Simulation summary

compound, space group, system, method, volume per atom [Å³/atom], lab value
Pt5Ga2Si, Pbam, -, PBE, 15, -
TaCo3, P63/mmc, -, r²SCAN, 12, TaCo3 (Pm-3m): volume 12.36 Å³/atom (diffraction)
GdAuSn, Pnma, -, r²SCAN, 24, -
potassium hexafluorobismuthate(V), Fm-3m, -, PBE0, 25, KBiF6 (P-4c2): volume 17.33 Å³/atom (diffraction)
PbCuTeO4, Cc, -, r2SCAN+rVV10, 15, -
ZnW3N6, P63/mmc, -, r²SCAN, 10, -
Y2C6Sb, P-3m1, -, r2SCAN+rVV10, 14, -
IrB, P63/mmc, -, r²SCAN, 11, -
VCrPt6, Fm-3m, -, PBE, 15, -
manganese trihydroxide, P1, -, r2SCAN+U+rVV10, 8, -
LuBiO2Se, P21/m, -, HSE06+D3, 18, -
trisodium niobate, P21, -, r²SCAN, 15, "Na3NbO4 (C2/m): volume 12.16 Å³/atom (20 K, diffraction)"
perovskite-type rubidium niobate, Amm2, -, r²SCAN, 14, "volume 13.63 Å³/atom (300 K, diffraction)"
Cs5AuSn4, I-4, no spin, r²SCAN, 49, -
KCuMoS4, I-4, -, r²SCAN, 25, -
LiMn8Ge3, I-4m2, -, r²SCAN, 14, -
NaMn3Ti4O12, Im-3, -, r²SCAN, 10, -
Mn6BeB2H, Fmmm, -, r²SCAN, 9, -
Hf3Mn2Si3, P63/mcm, -, r²SCAN, 16, -
Li5In, C2/m, -, r²SCAN, 18, -
CsSnICl2, Cm, -, HSE06, 43, -
Na2Mo5O16, Fmm2, -, r²SCAN, 13, -
Au2IBr, R3, -, optB86b-vdW, 34, -
Mn5IrSn2, P4/mmm, -, r²SCAN, 16, -